* Li2ZrWO6 (lithium zirconium tungsten oxide) in R3, No. 146, -4.5% biaxial strain in the (0001) plane: TASK theoretical energy gap 3.94 eV
* chalcopyrite AgGaSe2 in I-42d, No. 122, -3.6% biaxial strain in the (001) plane: r²SCAN theoretical minimum direct energy gap 0.861 eV [lab value: unstrained AgGaSe2 (I-42d): band gap 1.83 eV (polycrystal, 10 K, photoluminescence)]